ordered AlP₀.₇₅As₀.₂₅ in No. 121, +1% biaxial strain in the (001) plane
functional: DFT (PBEsol)
remark: without LO-TO splitting
highest optical phonon frequency at Γ: 423 cm-1

MoSeTe in No. 164
functional: optB88-vdW
remark: without LO-TO splitting
highest optical phonon frequency at Γ: 306 cm-1

rutile MnF₂ in No. 136, +2.4% biaxial strain in the (001) plane
functional: PW91
remark: not the ground state; without LO-TO splitting
highest optical phonon frequency at Γ: 437 cm-1
measured: unstrained MnF2 (P42/mnm): highest zone-centre phonon 476 cm⁻¹ (polarized Raman scattering at room temperature)

wurtzite InP, +4.5% uniaxial strain along [0001]
functional: DFT (PBEsol)
remark: without LO-TO splitting
highest optical phonon frequency at Γ: 307 cm-1
measured: unstrained InP (zinc blende (B3), F-43m): highest zone-centre phonon 306.9 cm⁻¹ (confocal micro-Raman)

rock-salt HfC in Fm-3m
functional: LAK
remark: without LO-TO splitting
highest optical phonon frequency at Γ: 398 cm-1

antiperovskite SnCa₃O, -1.5% biaxial strain in the (001) plane
functional: MACE-MPA-0+D3(BJ) (machine-learned potential)
remark: without LO-TO splitting
highest optical phonon frequency at Γ: 313 cm-1

Ni₃Pt₂Fe₅ in No. 10
functional: PET-OMat-S (machine-learned potential)
remark: without LO-TO splitting
highest optical phonon frequency at Γ: 276 cm-1

ordered Sn₀.₅Ge₀.₅ in No. 194
functional: DFT (r2SCAN)
remark: without LO-TO splitting
highest optical phonon frequency at Γ: 138 cm-1

half-Heusler ZrNiSn in F-43m, -2% biaxial strain in the (001) plane
functional: DFT (PBEsol)
remark: without LO-TO splitting
highest optical phonon frequency at Γ: 243 cm-1

SnIn₇Cu₄ in No. 215
functional: DFT-LDA
remark: without LO-TO splitting
highest optical phonon frequency at Γ: 194 cm-1

CsRbAgInCl6 in F-43m
functional: PET-MAD-S 1.6 (machine-learned potential)
remark: without LO-TO splitting
highest optical phonon frequency at Γ: 292 cm-1

CsCl-type SiRu in No. 221
functional: DFT (r2SCAN)
remark: without LO-TO splitting
highest optical phonon frequency at Γ: 230 cm-1

GaN, +2.4% uniaxial strain along [1-100]
functional: GFN1-xTB (tight binding)
remark: without LO-TO splitting
highest optical phonon frequency at Γ: 458 cm-1
measured: unstrained GaN (P63mc): highest zone-centre phonon 692 cm⁻¹ (300 K, inelastic x-ray scattering)

BaSrHfGeO6 in F-43m
functional: MACE-MPA-0 (machine-learned potential)
remark: without LO-TO splitting
highest optical phonon frequency at Γ: 728 cm-1

Zn₂CdMg₃O₆ in No. 156
functional: MACE-MPA-0 (machine-learned potential)
remark: without LO-TO splitting
highest optical phonon frequency at Γ: 561 cm-1

ordered Ba₀.₅Sr₀.₅Ga₂ in No. 47, on the lattice of BaCaGa4
functional: MACE-MPA-0 (machine-learned potential)
remark: without LO-TO splitting
highest optical phonon frequency at Γ: 199 cm-1

NbScCa₂O₆ in No. 123
functional: MACE-MPA-0 (machine-learned potential)
remark: without LO-TO splitting
highest optical phonon frequency at Γ: 800 cm-1

ScGaN2 in R-3m, on the lattice of ScAlN2
functional: DFT (PBEsol)
remark: without LO-TO splitting
highest optical phonon frequency at Γ: 684 cm-1

WS₂, ultrathin sheet, +0.75% biaxial strain in its plane
functional: GFN1-xTB (tight binding)
remark: without LO-TO splitting
highest optical phonon frequency at Γ: 445 cm-1

CuPt₃ in No. 47, at 5 GPa
functional: PET-MAD-S 1.6 (machine-learned potential)
remark: without LO-TO splitting
highest optical phonon frequency at Γ: 211 cm-1

ordered GaAs₀.₈₇₅P₀.₁₂₅ in No. 156, -1.6% biaxial strain in the (0001) plane
functional: GFN1-xTB (tight binding)
remark: without LO-TO splitting
highest optical phonon frequency at Γ: 323 cm-1

cubic LaH₂, -0.75% uniaxial strain along [001]
functional: DFT (PBE)
remark: without LO-TO splitting
highest optical phonon frequency at Γ: 944 cm-1

ordered Ge₀.₃₇₅Si₀.₆₂₅ in No. 8, +1.5% uniaxial strain along [100], other dimensions held
functional: GFN1-xTB (tight binding)
remark: without LO-TO splitting
highest optical phonon frequency at Γ: 431 cm-1

Zn₂AuPd₄Zr in No. 166
functional: PET-MAD-S 1.6 (machine-learned potential)
remark: without LO-TO splitting
highest optical phonon frequency at Γ: 188 cm-1

NiAs-type CuSn
functional: DFT-LDA
remark: without LO-TO splitting
highest optical phonon frequency at Γ: 259 cm-1

rutile SnO₂ in No. 136
functional: PBE+D3(BJ)
remark: without LO-TO splitting
highest optical phonon frequency at Γ: 705 cm-1
measured: highest zone-centre phonon 777 cm⁻¹ (rutile, single crystal, B2g mode)

ordered Hf₁.₅Zr₀.₅N in No. 38
functional: PET-MAD-S 1.6 (machine-learned potential)
remark: without LO-TO splitting
highest optical phonon frequency at Γ: 553 cm-1

SnPbLa₂O₆ in No. 148
functional: DFT (PBE)
remark: without LO-TO splitting
highest optical phonon frequency at Γ: 565 cm-1

CdS in No. 186, on the lattice of CdSe
functional: MACE-MPA-0+D3(BJ) (machine-learned potential)
remark: without LO-TO splitting
highest optical phonon frequency at Γ: 239 cm-1
measured: CdS (F-43m): highest zone-centre phonon 246 cm⁻¹ (film, 4.1 nm, 100 K, in situ resonant Raman)

ordered NaIn₀.₅Ga₀.₅ in No. 216
functional: DFT (PBE)
remark: doubtful; without LO-TO splitting
highest optical phonon frequency at Γ: 224 cm-1

CuPbK₂I₆ in No. 225
functional: SevenNet-0 (machine-learned potential)
remark: without LO-TO splitting
highest optical phonon frequency at Γ: 115 cm-1

ordered In₀.₅Ga₀.₂₅Al₀.₂₅Sb in No. 156
functional: SevenNet-0 (machine-learned potential)
remark: without LO-TO splitting
highest optical phonon frequency at Γ: 272 cm-1